Simulation summary

B2 TiFe was studied in vdW-DF-cx, where its longitudinal velocity of sound equals 7.07 km/s, its transverse speed of sound equals 3.86 km/s and its Debye temperature equals 548 K. When it is measured, the Debye temperature is 529 K (CsCl type, Mossbauer lattice temperature from 78-295 K slope, bare Fe atom mass assumed, 57Fe Mossbauer recoil-free fraction). Within PBE+U, NaCl-type samarium monotelluride (4f electrons treated as valence) is found to have a longitudinal velocity of sound of 3.14 km/s, a transverse speed of sound of 1.86 km/s and a Debye temperature of 181 K. Experiment gives SmTe (Fm-3m) a Debye temperature of 151 K (NaCl type, 298 K, diffraction, X-ray Debye-Waller factors). chalcopyrite CdGeAs2 (space group I-42d) was studied in BEEF-vdW, where its longitudinal velocity of sound equals 4.01 km/s, its transverse speed of sound equals 2.23 km/s and its Debye temperature equals 245 K. Measurements on it find a longitudinal speed of sound of 3.78 km/s and a Debye temperature of 253 K (single crystal). Within LAK, rocksalt table salt is found to have a longitudinal velocity of sound of 5.02 km/s, a transverse speed of sound of 2.88 km/s and a Debye temperature of 339 K. Experiment gives it a longitudinal speed of sound of 4.6 km/s (halite), a transverse speed of sound of 2.63 km/s (halite, isotropic polycrystalline average) and a Debye temperature of 280 K (calorimetric, Debye fit near T = 0.3 theta). V2CAs MAX phase was studied in GGA-PBEsol, where its longitudinal velocity of sound equals 7.58 km/s, its transverse speed of sound equals 4.33 km/s and its Debye temperature equals 629 K. As measured, V2CAs (P63/mmc) has a Debye temperature of 444 K (211 MAX phase, calorimetric). L21 Ni2HfSn was studied in BEEF-vdW, where its longitudinal velocity of sound equals 4.43 km/s, its transverse speed of sound equals 2.11 km/s and its Debye temperature equals 278 K. In the lab, Ni2HfSn (Fm-3m) shows a Debye temperature of 280 K (Heusler). Rh (space group Fm-3m) was studied in BEEF-vdW, where its longitudinal velocity of sound equals 5.95 km/s, its transverse speed of sound equals 3.43 km/s and its Debye temperature equals 465 K. In the lab, it shows a longitudinal speed of sound of 6194 m/s (fcc), a transverse speed of sound of 3.64 km/s (polycrystal) and a Debye temperature of 512 K (compiled low-temperature limit). marcasite-type RuSb2 (space group Pnnm) was studied in vdW-DF3-opt2, where its longitudinal velocity of sound equals 5.07 km/s, its transverse speed of sound equals 3.01 km/s and its Debye temperature equals 353 K. Measurements on it find a Debye temperature of 359 K (single crystal, calorimetric, specific heat). Within optB88-vdW, Nb2CAs MAX phase is found to have a longitudinal velocity of sound of 6.85 km/s, a transverse speed of sound of 3.93 km/s and a Debye temperature of 530 K. Measurements on Nb2CAs (P63/mmc) find a Debye temperature of 520 K (211 MAX phase, calorimetric). monoclinic copper germanium sulfide was studied in GGA-PBE, where its longitudinal velocity of sound equals 5.19 km/s, its transverse speed of sound equals 2.79 km/s and its Debye temperature equals 344 K. As measured, Cu2GeS3 (Cc) has a longitudinal speed of sound of 5.66 km/s (298 K, ultrasonic) and a Debye temperature of 252 K. Within PBE+D3, zincblende indium(III) antimonide (space group F-43m, #216) is found to have a longitudinal velocity of sound of 3.48 km/s, a transverse speed of sound of 1.88 km/s and a Debye temperature of 190 K. When it is measured, the longitudinal speed of sound is 3.59 km/s (293 K), the transverse speed of sound is 1.91 km/s (293 K) and the Debye temperature is 203 K (zincblende, 300 K). L21 Ni2NbSn was studied in vdW-DF-cx, where its longitudinal velocity of sound equals 5.06 km/s, its transverse speed of sound equals 2.06 km/s and its Debye temperature equals 273 K. Experimentally, it has a Debye temperature of 208 K (calorimetric, low-temperature specific heat).